DFT results

## CaMnSn (space group P4/nmm)
PBEsol+DMFT results
calculated energy gap: 0.00 eV

## Ti<sub>3</sub>WC<sub>2</sub>As<sub>2</sub> (space group P3m1)
GGA-PBEsol results
elastic modulus C<sub>44</sub>: 184.6 GPa
Poisson's ratio from the Hill-averaged bulk and shear moduli: 0.227
longitudinal sound velocity v<sub>l</sub> (polycrystalline): 6.927 km/s
polycrystalline transverse sound velocity: 4.117 km/s
θ<sub>D</sub> from elastic constants: 578.7 K

## TaAu4 (space group I4/m)
PET-OMat-S (machine-learned potential) results
elastic modulus C<sub>44</sub>: 36.47 GPa
Poisson's ratio from the Hill-averaged bulk and shear moduli: 0.411
longitudinal sound velocity v<sub>l</sub> (polycrystalline): 3.306 km/s
polycrystalline transverse sound velocity: 1.283 km/s
θ<sub>D</sub> from elastic constants: 166.3 K

## Li<sub>2</sub>O (space group P4<sub>2</sub>/mnm), -1.2% biaxial strain in the (110) plane
HSE results
calculated energy gap: 5.16 eV
experiment: unstrained Li2O (Fm-3m): optical gap 6.6 eV (optical absorption)

## NaH<sub>2</sub>N (space group P-42<sub>1</sub>m)
r2SCAN+D3(BJ) results
calculated energy gap: 3.25 eV

## Zn<sub>3</sub>Ge (space group Pm-3m), on the lattice of Cu3Ge
rev-vdW-DF2 results
N(E) within ~0.2 eV of E<sub>F</sub>: 0.292 states/eV per atom
avg. Fermi velocity v<sub>F</sub>: 13.53 10⁵ m/s

## Ga<sub>2</sub>Al<sub>5</sub>P<sub>4</sub>Sb<sub>3</sub> (space group R3m), +1.5% biaxial strain in the (11-20) plane
PBE0+SOC results
volume per atom: 24.5 Å³/atom

## Sc<sub>2</sub>Si<sub>4</sub>O<sub>11</sub> (space group P-1)
MACE-MPA-0+D3(BJ) (machine-learned potential) results
volume per atom: 14.5 Å³/atom

## Y<sub>2</sub>Ga<sub>2</sub>Se (space group R-3m)
GGA-PBEsol results
Voigt–Reuss–Hill shear modulus: 55.20 GPa
Young's modulus (Voigt–Reuss–Hill average): 134.7 GPa
elastic modulus C<sub>11</sub>: 178.9 GPa
elastic modulus C<sub>12</sub>: 44.04 GPa
elastic modulus C<sub>13</sub>: 48.08 GPa
elastic modulus C<sub>33</sub>: 103.8 GPa

## BAl<sub>2</sub>N<sub>3</sub> (space group Cc), -2% biaxial strain in the (100) plane
r²SCAN results
remark: without LO-TO splitting
highest phonon wavenumber at q = 0 (without LO–TO splitting): 898 cm-1

## CdBi<sub>2</sub>Te<sub>2</sub>Se<sub>2</sub> (space group C2)
DFT-LDA results
remark: doubtful: the gap is so narrow that the bands may be crossed or inverted
calculated smallest direct gap: 0.600 eV

## Sr2Se3 (space group I41md), at 3 GPa
PET-OMat-S (machine-learned potential) results
remark: without LO-TO splitting
highest phonon wavenumber at q = 0 (without LO–TO splitting): 213 cm-1